Calculated properties

Task: estimate the optB88-vdW result for delafossite palladium cobalt oxide (space group No. 166).
Answer: single-crystal elastic constant C33 530 GPa, single-crystal elastic constant C44 57.9 GPa and single-crystal elastic constant C66 97.1 GPa

Task: estimate the RPBE result for Ru2MnGe (space group Fm-3m) (remark: in its own antiferromagnetic order).
Answer: net magnetization 0.0 μ_B/atom

Q: What does LAK give for LaB4 (space group P4/mbm)?
A: The formation energy from the elements is -0.6 eV per atom.

In experiments on CaGeO3 (Pnma), the bulk modulus is 198 GPa (perovskite).
Task: estimate the r²SCAN, Reuss's bound at 300 K result for calcium metagermanate perovskite (space group No. 62).
Answer: bulk modulus B 189 GPa

Measurements on Cs2CdGe3Se8 (P212121) find a = 7.705, b = 12.682, c = 17.821 Å (293 K, diffraction, on the paper's own axes).
Task: estimate the GGA-PBE result for Cs2CdGe3Se8 (space group No. 19).
Answer: cell length a 7.891 Å, length of lattice vector b 13.866 Å and c 18.115 Å

In experiments on MgTe (P63mc), the formation enthalpy is -208 kJ/mol (wurtzite (B4), 298 K).
Task: estimate the PBE0 result for wurtzite magnesium telluride (space group No. 186).
Answer: formation energy from the elements -1.1 eV per atom

Task: estimate the AM05 result for TbPO4 (space group I41/amd).
Answer: single-crystal elastic constant C33 366 GPa, single-crystal elastic constant C44 70.1 GPa and single-crystal elastic constant C66 17.0 GPa

Measurements on YFeO3 (Pnma) find a band gap of 2.6 eV (n-type).
Task: estimate the rVV10 result for orthorhombic YFeO3 (space group Pnma).
Answer: theoretical min. direct gap 0.48 eV

As measured, PbVO2(SeO3)F (Pbca) has a = 8.147, b = 13.026, c = 9.812 Å (293 K, diffraction, on the paper's own axes).
Task: estimate the r²SCAN0 result for PbVO2(SeO3)F (space group Pbca).
Answer: cell length a 8.116 Å, length of lattice vector b 12.953 Å and c 9.820 Å

Measurements on VAu2 (Cmcm) find a volume of 15.93 Å³/atom (diffraction).
Q: What does SCAN give for VAu2 (space group No. 63)?
A: The volume per atom is 16 Å³/atom.

Q: What does revPBE give for lutetium lithium fluoride (space group No. 88)?
A: The volume per atom is 12 Å³/atom.

Experiment gives WC (P-6m2) a longitudinal speed of sound of 6900 m/s, or 6.9 km/s, a transverse speed of sound of 4.4 km/s (ceramic, 98.5% dense, sound velocity measurement) and a Debye temperature of 493 K (hexagonal, calorimetric, computed per mole of metal atoms only, low-temperature specific heat).
Task: estimate the LAK result for hexagonal WC (space group P-6m2).
Answer: longitudinal wave velocity vl 7.20 km/s, transverse sound velocity 4.42 km/s and Debye temperature (ΘD) 660 K

In experiments on CoBr2 (P-3m1), the ordered moment is 2.8 μB (for Co, by neutron diffraction).
Q: What does vdW-DF-cx give for CdI2-type cobaltous bromide?
A: The Co spin moment is 2.42 Bohr magnetons.

When HgTe (zinc blende, F-43m) is measured, the highest zone-centre phonon is 116 cm⁻¹ (film, 1.5 K, resonant Raman scattering).
Q: What does DFT-LDA give for HgTe (space group F-43m) (remark: without LO-TO splitting)?
A: The highest-frequency Γ mode without LO–TO splitting is 116 cm⁻¹.

In experiments on Li2B4O7 (I41cd), the formation enthalpy is -3377 kJ/mol (tetragonal).
Q: What does vdW-DF-cx give for LB4 (space group No. 110)?
A: The formation energy from the elements is -2.5 eV per atom.

Q: What does r²SCAN+D3 give for B4C (space group Cm)?
A: The cell length a is 8.728 Å, the length of lattice vector b is 5.579 Å, the c is 5.030 Å and the crystallographic angle β is 118.77 °.

Experimentally, PbCO3 (Pnma) has a volume of 13.50 Å³/atom (diffraction).
Task: estimate the r²SCAN+D3 result for aragonite-type lead(II) carbonate.
Answer: volume per atom 13 Å³/atom

When TmIn3 (Pm-3m) is measured, a = 4.455 Å (diffraction).
Q: What does r²SCANh give for AuCu3-type TmIn3?
A: The cell length a is 4.569 Å.

When CdSiP2 (I-42d) is measured, the formation enthalpy is -108.8 kJ/mol.
Q: What does r2SCAN meta-GGA give for cadmium silicon diphosphide (space group No. 122)?
A: The formation energy from the elements is -0.3 eV per atom.

Experiment gives CdGa2S4 (I-4) a = 5.577, c = 10.08 Å (defect chalcopyrite, 298 K).
Q: What does HSE06 hybrid DFT give for defect chalcopyrite cadmium gallium sulfide (space group No. 82)?
A: The cell length a is 5.608 Å and the c is 10.284 Å.

Experiment gives AlSb (F-43m) a smallest direct gap of 2.22 eV (single crystal, 300 K, p-type, electroreflectance).
Q: What does HSE06 hybrid DFT give for AlSb (space group F-43m)?
A: The theoretical min. direct gap is 2.26 eV.

Experimentally, Li2Pd3B (P4332) has a volume of 12.83 Å³/atom (diffraction).
Q: What does optB88-vdW give for Li2Pd3B (space group No. 212)?
A: The volume per atom is 13 Å³/atom.

In experiments on Ni3B (Pnma), a = 5.227, b = 6.613, c = 4.39 Å (powder XRD, on the paper's own axes).
Q: What does RPBE give for trinickel boride (space group No. 62)?
A: The cell length a is 5.226 Å, the length of lattice vector b is 6.695 Å and the c is 4.431 Å.

Experiment gives LiBr (Fm-3m) a zone-centre TO phonon of 170.9 cm⁻¹ (300 K).
Task: estimate the r²SCAN+D3 result for B1 lithium bromide.
Answer: TO phonon frequency at Γ 178 cm⁻¹

As measured, CsYHgSe3 (Cmcm) has a band gap of 2.54 eV (orthorhombic, single crystal, (001) face, measured on (001) crystal face).
Q: What does HSE06 hybrid DFT give for CsYHgSe3 (space group No. 63) (r2SCAN+rVV10 optimized structure)?
A: The theoretical band-gap energy is 2.4 eV.

Experimentally, CsI (Pm-3m) has a band gap of 6.2 eV.
Task: estimate the revPBE+D3 result for B2 caesium iodide.
Answer: theoretical min. direct gap 4.11 eV

Task: estimate the B3LYP result for spinel ZnGa2O4 (space group Fd-3m) (on the r2SCAN structure).
Answer: theoretical band-gap energy 4.7 eV

Task: estimate the MS2 result for zirconium orthogermanate (space group No. 88).
Answer: theoretical band-gap energy 4.3 eV

As measured, ZrN (Fm-3m) has a shear modulus of 153 GPa (rock salt, average shear modulus), a Young's modulus of 510 GPa (fcc), a Poisson's ratio of 0.25, a C11 of 471 GPa (rock salt) and a C12 of 88 GPa (295 K, neutron scattering).
Q: What does vdW-DF3-opt2 give for rock-salt ZrN (space group Fm-3m)?
A: The isotropic shear modulus is 155 GPa, the polycrystalline elastic modulus E is 388 GPa, the effective isotropic Poisson ratio is 0.253, the single-crystal elastic constant C11 is 568 GPa, the single-crystal elastic constant C12 is 109 GPa and the single-crystal elastic constant C13 is 109 GPa.

In the lab, CaNb2O6 (Pbcn) shows a = 14.94, b = 5.73, c = 5.22 Å (single crystal, single-crystal X-ray photographs, on the paper's own axes).
Task: estimate the HSE06 hybrid DFT result for CaNb2O6 (space group Pbcn).
Answer: cell length a 14.985 Å, length of lattice vector b 5.830 Å and c 5.199 Å

In experiments on Ca5(PO4)3F (P63/m), a = 9.367, c = 6.884 Å (fluorapatite, X-ray diffraction).
Task: estimate the vdW-DF-cx result for pentacalcium fluoride triphosphate (space group No. 176).
Answer: cell length a 9.353 Å and c 6.861 Å

Measurements on CrN (Fm-3m) find a highest zone-centre phonon of 403 cm⁻¹ (film, 300 K, far-infrared ellipsometry).
Task: estimate the B3LYP result for rock-salt CrN (space group Fm-3m) (remark: without LO-TO splitting).
Answer: highest-frequency Γ mode without LO–TO splitting 365 cm⁻¹